{"formula": "orthorhombic V3PdCu", "sg": "Fmm2, No. 42", "xc": "DFT-r2SCAN", "mean atomic volume [Å^3/atom]": 13.2}
{"formula": "monoclinic YAlGe", "sg": "P2_1/m, No. 11", "xc": "PET-MAD-S 1.6 (machine-learned potential)", "highest zone-center phonon frequency of the computed cell [cm⁻¹]": 299.6}
{"formula": "CuAl2-type Ta2Ni", "sg": "I4/mcm", "case": "-1% biaxial strain in the (100) plane", "xc": "SevenNet-l3i5 (machine-learned potential)", "mean atomic volume [Å^3/atom]": 15.6, "experimental value": "unstrained Ta2Ni (I4/mcm): volume 15.69 Å³/atom (diffraction)"}
{"formula": "monoclinic In3GaS4Te2", "sg": "Cm, No. 8", "xc": "DFT-r2SCAN", "highest zone-center phonon frequency of the computed cell [cm⁻¹]": 357.2, "energy relative to the composition-weighted average of Ga2S2Te and In2S2Te in their I41md forms [meV/atom]": 0.255}
{"formula": "tetragonal YNiZnSi2", "sg": "I-4m2, No. 119", "xc": "mBEEF", "heat of formation [eV/atom]": -0.63}
{"formula": "orthorhombic TiW2Co", "sg": "Imm2, No. 44", "xc": "DFT-HSE06", "calculated band-gap energy [eV]": 0.00}
{"formula": "orthorhombic Ta2O5 (tantalum pentoxide)", "sg": "Cmmm, No. 65", "case": "at 6 GPa", "xc": "DFT-PBEsol", "Debye temperature from elastic constants [K]": 411.2}
{"formula": "tetragonal SiBr4 (silicon tetrabromide)", "sg": "I-42m, No. 121", "case": "at 4 GPa", "xc": "GW (G0W0 from PBEsol)", "calculated minimum direct band gap [eV]": 6.293}
{"formula": "reidite-type hafnium silicate", "case": "+1.2% biaxial strain in the (110) plane", "xc": "DFT-r2SCAN", "c [Å]": 10.59, "density [g/cc]": 7.591, "mean NN distance [Å]": 1.731, "shortest center-to-vertex distance in the Si coordination polyhedron [Å]": 1.650, "first-shell Si bond distance (max.) [Å]": 1.658, "strain perpendicular to the (110) plane [%]": -0.811, "experimental value": "unstrained HfSiO4 (scheelite type, I41/a): a = 4.719, c = 10.433 Å, density 7.76 g/cm³"}
{"formula": "hexagonal MgNiP", "sg": "P-6m2, No. 187", "xc": "SevenNet-l3i5 (machine-learned potential)", "single-crystal elastic constant C44 [GPa]": 20.94, "polycrystalline Poisson's ratio ν (Hill average)": 0.343, "aggregate compressional wave velocity VP [km s⁻¹]": 5.068, "transverse wave speed cT in a polycrystalline solid [km s⁻¹]": 2.479, "Debye temperature from elastic constants [K]": 337.5}
{"formula": "orthorhombic AgCu2AsSe4", "sg": "Pmn2_1, No. 31", "xc": "MACE-MPA-0 (machine-learned potential)", "remark": "without LO-TO splitting", "highest phonon wavenumber at q = 0 (without LO–TO splitting) [cm⁻¹]": 220}
{"formula": "rock-salt titanium carbide", "case": "+1.5% uniaxial strain along [001], other dimensions held", "xc": "DFT (LDA)", "minimum optical phonon frequency ω_min at the Γ point (imaginary modes negative) [cm⁻¹]": 514.1}
{"formula": "MoTaNb2C2", "sg": "P3m1", "xc": "PET-OMAD-S (machine-learned potential)", "remark": "without LO-TO splitting", "highest phonon wavenumber at q = 0 (without LO–TO splitting) [cm⁻¹]": 659}
{"formula": "LaYIn2S6", "sg": "Pmn21", "xc": "DFT (LDA)", "remark": "doubtful: the cell and its end members may not have kept one structure", "energy relative to the composition-weighted average of YInS3 and LaInS3 in their Pnma forms [meV/atom]": 1.958}
{"formula": "Ti2HfBi", "sg": "P4/mmm", "xc": "DFT-r2SCAN", "mean atomic volume [Å^3/atom]": 20.0}
{"formula": "triclinic Cd2N2Se3S3", "sg": "P1, No. 1", "xc": "r²SCAN+D3(BJ)", "calculated band-gap energy [eV]": 0.00}
{"formula": "Pd2Cu2InSn", "sg": "I4mm", "xc": "DFT (LDA)", "remark": "doubtful: it includes the strain energy of another functional's geometry", "heat of formation [eV/atom]": -0.25}
{"formula": "Rb2KWS4", "sg": "I-42m", "xc": "DFT-r2SCAN", "mean atomic volume [Å^3/atom]": 30.9}
{"formula": "Ce2N2S", "sg": "P-3m1", "xc": "DFT-PBEsol", "remark": "doubtful", "static dielectric constant": 33.0}
{"formula": "YRuAl", "sg": "P-62m", "xc": "HSEsol", "mean atomic volume [Å^3/atom]": 18.3}
{"formula": "trigonal InAl4BAs6", "sg": "P3m1, No. 156", "xc": "SevenNet-0 (machine-learned potential)", "single-crystal elastic constant C44 [GPa]": 24.49, "polycrystalline Poisson's ratio ν (Hill average)": 0.307, "Vickers hardness (empirical model) [GPa]": 4.380, "aggregate compressional wave velocity VP [km s⁻¹]": 5.009, "transverse wave speed cT in a polycrystalline solid [km s⁻¹]": 2.644, "Debye temperature from elastic constants [K]": 310.4}
{"formula": "trigonal InSnSb", "sg": "P3m1, No. 156", "case": "+1.5% uniaxial strain along [0001]", "xc": "WC", "density of states within about 0.2 eV of the Fermi energy [states/eV per atom]": 0.400, "⟨vF⟩ [10⁵ m/s]": 8.715}
{"formula": "Ta2V3N5", "sg": "P-6m2", "xc": "DFT-PBEsol", "density of states within about 0.2 eV of the Fermi energy [states/eV per atom]": 0.110, "GH [GPa]": 257.9, "modulus of elasticity (Hill average) [GPa]": 621.6, "single-crystal elastic constant C11 [GPa]": 648.6, "single-crystal elastic constant C12 [GPa]": 198.4, "single-crystal elastic constant C13 [GPa]": 148.1}
{"formula": "BaSrMgP2", "sg": "Cmc21", "xc": "PBE0", "calculated minimum direct band gap [eV]": 2.555, "GH [GPa]": 28.69, "modulus of elasticity (Hill average) [GPa]": 70.75, "polycrystalline Poisson's ratio ν (Hill average)": 0.233, "aggregate compressional wave velocity VP [km s⁻¹]": 4.764, "transverse wave speed cT in a polycrystalline solid [km s⁻¹]": 2.810}
{"formula": "orthorhombic Li3Sc3Ag3Al2Ga", "sg": "Imm2, No. 44", "case": "+0.5% biaxial strain in the (001) plane", "xc": "r²SCAN+D3(BJ)-ATM", "mean atomic volume [Å^3/atom]": 16.5}
{"formula": "Nb6IrPd", "sg": "I4/mmm", "xc": "HSE12s", "mean atomic volume [Å^3/atom]": 16.9}
{"formula": "NbW", "sg": "Cmmm", "xc": "DFT-r2SCAN", "transverse wave speed cT in a polycrystalline solid [km s⁻¹]": 2.288, "Debye temperature from elastic constants [K]": 299.9}
{"formula": "trigonal Hf2S (dihafnium sulfide)", "sg": "P-3m1, No. 164", "xc": "DFT-PBEsol", "density of states within about 0.2 eV of the Fermi energy [states/eV per atom]": 0.275, "⟨vF⟩ [10⁵ m/s]": 4.938, "GH [GPa]": 64.04, "modulus of elasticity (Hill average) [GPa]": 167.8, "single-crystal elastic constant C11 [GPa]": 222.0, "single-crystal elastic constant C12 [GPa]": 94.18}
{"formula": "tetragonal TiMoCu", "sg": "P4/nmm, No. 129", "xc": "HISS+SOC", "calculated band-gap energy [eV]": 0.00}
{"formula": "Ir2InAl", "sg": "P4/mmm", "xc": "AM05", "heat of formation [eV/atom]": -0.49}
{"formula": "hexagonal TiRhPt", "sg": "P6_3/mmc, No. 194", "xc": "revTPSS", "heat of formation [eV/atom]": -0.78}
{"formula": "tetragonal BaScSiF", "sg": "P4/nmm, No. 129", "case": "-1.5% biaxial strain in the (100) plane", "xc": "HISS", "remark": "without LO-TO splitting", "highest phonon wavenumber at q = 0 (without LO–TO splitting) [cm⁻¹]": 333}